Computed values

crystal  space group  theory  remark  net magnetization [Bohr magnetons per atom]  experiment
Ba2ReO5  Pnma  r2SCAN  -  0.00  -
CoZn  I4<sub>1</sub>/amd  r2SCAN  the magnetic order is undecided  0.78  -
RbGaSi7Te12  No. 1  HSE06  -  0.00  -
barium metaniobate  Cm  r2SCAN  -  0.00  -
MnFeCoSi  F-43m  r2SCAN  -  1.00  saturation moment per atom = 1.025 μB (5 K, SQUID magnetometry)
Sc<sub>2</sub>OSe<sub>2</sub>  C2/m  r2SCAN+rVV10  -  0.00  -
Ca<sub>2</sub>Ge<sub>3</sub>Cl<sub>2</sub>F<sub>12</sub>  P1  r2SCAN+rVV10  -  0.00  -
GeAs<sub>2</sub>Se<sub>3</sub>  P4<sub>1</sub>2<sub>1</sub>2  r2SCAN+rVV10  -  0.00  -
Zr4AsP3  P-6m2  r2SCAN  -  0.00  -
Cs<sub>2</sub>HgGe<sub>2</sub>  C2/m  r2SCAN+rVV10  -  0.00  -
Ba5AgV3O12  P63/m  r2SCAN+U  -  0.00  -
ScTi<sub>4</sub>N<sub>5</sub>  C2/m  r2SCAN  -  0.00  -
RuRh<sub>3</sub>Be<sub>16</sub>Al<sub>4</sub>  Pm  r2SCAN  -  0.00  -
BeV4Se7S  R3m  r2SCAN  -  0.46  -
zirconium thallium carbide  R-3m  r2SCAN  -  0.00  -
Ba<sub>3</sub>Sr<sub>2</sub>Ge<sub>2</sub>N<sub>6</sub>  C2/m  HSE06  -  0.00  -
GaSnNbO<sub>6</sub>  I-4  r2SCAN  -  0.00  -
Hf<sub>5</sub>N<sub>4</sub>  P-3m1  r2SCAN+D4  -  0.00  -
B2 CoGa  Pm-3m  r2SCAN  -  0.00  -
MgBe3Se4  P-43m  r2SCAN+rVV10  -  0.00  -
MgPdO<sub>3</sub>  R3c  r2SCAN  -  0.00  -
ordered CaLaTe<sub>0.5</sub>Se<sub>1.5</sub>  R-3m  r2SCAN+rVV10  -  0.00  -
Sc<sub>3</sub>Zn<sub>2</sub>Al<sub>6</sub>Ge  Pmmm  PBEsol  -  0.00  -
Ra<sub>2</sub>SiO<sub>4</sub>  P-3m1  r2SCAN  -  0.00  -
Zr<sub>6</sub>BeB<sub>11</sub>  P-62m  r2SCAN  -  0.00  -
In<sub>3</sub>Mo<sub>4</sub>Se<sub>8</sub>  R-3m  r2SCAN  -  0.00  -
Zn<sub>5</sub>Ga<sub>12</sub>O<sub>2</sub>N<sub>14</sub>  Imm2  HSEsol  -  0.00  -
Nb3VO8  P-4m2  r2SCAN  -  0.02  -
Cu2In3Sn  P-4m2  r2SCAN  -  0.00  -
ScS  P-6m2  r2SCAN  -  0.00  -
Zn<sub>2</sub>(NH<sub>2</sub>)Br<sub>3</sub>  C2  HSE06  -  0.00  -
K<sub>4</sub>CaI<sub>6</sub>  R-3c  r2SCAN+rVV10  -  0.00  -